Computed values

According to r2SCAN, the neutral Mg vacancy in MgAgHg (space group No. 107) has a change in net spin moment caused by a single vacancy of 0.00 Bohr magnetons.

At the r2SCAN level, YMn4Al8 (space group No. 139) shows a volume of 15.5 Å^3/atom.

According to r2SCAN+rVV10, LiSbF4 (space group No. 14) has a theoretical density of 3.94 g/cm³, a signed distance to the hull of all other phases (positive above) of 28 meV per atom and a cohesive energy of 4.02 eV atom⁻¹.

At the r2SCAN level, USn3 (space group No. 221) shows a largest atom-resolved magnetic moment of 2.49 Bohr magnetons, a saturation magnetic polarisation J_s of 0.00 T, a magnitude of the spin polarization at the Fermi level of 0.00 % and an E(lowest non-FM order) − E(FM) of -109 meV per magnetic atom.

At the r2SCAN level, the (11-3) surface of Ca2ScSbO6 (space group P21/c) shows a γ_surf of 1.49 J m-2.

At the r2SCAN+rVV10 level, the neutral S vacancy in emplectite (BiCuS2) shows a change in net spin moment caused by a single vacancy of 0.00 Bohr magnetons.

According to r2SCAN, a (001) slab of TaAu (space group No. 123) has a work function of 4.27 eV.

According to an estimate of Ce³⁺'s light (r2SCAN+U ΔSCF and a learned potential's force constants), Tl3GdI6 (space group No. 5) has an estimated Ce³⁺ Stokes shift of 0.07 eV and a predicted full width at half maximum of each of the two Ce³⁺ emission sub-bands at 300 K of 104 meV.

According to revTPSS, Sc5Si3 (space group P63/mcm) has an enthalpy of formation of -0.85 eV atom⁻¹. In experiments on it, the formation enthalpy is -719.1 kJ/mol (solute-solvent drop calorimetry at 1473 K).

At the r2SCAN level, the Te interstitial in Zr2TiC2 (space group No. 12) shows a binding energy E_b of one inserted Te atom of -2.70 eV, a ΔV on adding one Te atom of 26.8 Å3 and a net cell magnetic moment change ΔM for one added Te atom of 0.00 Bohr magnetons.

According to r2SCAN+rVV10, TaIn31Sn16S16 (space group P1) has a G-modulus of 16 GPa and a Young's modulus of 43 GPa.

According to r2SCAN+rVV10, a (0001) slab of MgGa2Te4 (space group No. 164) has a semilocal IP of 4.65 eV and an electron affinity E_ea calculated with a semilocal XC functional of 4.22 eV.

At the r2SCAN+rVV10 level, Ni3Sn4 (space group No. 12) shows an enthalpy of formation of -0.21 eV atom⁻¹. As measured, it has a formation enthalpy of -168 kJ/mol.

At the r2SCAN level, BaGe2O5 (space group No. 64) shows an enthalpy of formation of -2.24 eV atom⁻¹.

At the r2SCAN+rVV10 level, MgCdZn2S4 (space group No. 7) shows a theoretical density of 3.83 g/cm³, a signed distance to the hull of all other phases (positive above) of 22 meV per atom and a cohesive energy of 3.44 eV atom⁻¹.

At the r2SCAN level, Ca2BiScO6 (space group No. 14) shows an enthalpy of formation of -2.69 eV atom⁻¹.

At the rev-vdW-DF2 level, CsTbS2 (space group No. 194) shows a volume of 28.7 Å^3/atom.

At the r2SCAN level, Hf2Ti3N4 (space group No. 164) shows an enthalpy of formation of -1.73 eV atom⁻¹.

According to r2SCAN, a (013) slab of NbNiGe (space group No. 62) (no spin) has a γ_surf of 2.19 J m-2.

At the r2SCAN+D4 level, orthorhombic Sb2Se3 (space group No. 62) shows a volume of 28.1 Å^3/atom. As measured, it has a volume of 26.92 Å³/atom (diffraction).

At the r2SCAN+rVV10 level, a (11-20) slab of Cd2TeS (space group No. 156) shows an ionization potential of 5.53 eV.

According to r2SCAN+rVV10, a (0001) slab of hexagonal perovskite Ba5Nb4O15 has a γ_surf of 0.84 J m-2.

At the r2SCAN level, a (001) slab of Sr2ErMoO6 (space group No. 14) shows a γ_surf of 1.12 J m-2.

At the r2SCAN level, a (100) slab of Mo9NiSi6 (space group No. 121) (no spin) shows a work function of 4.03 eV.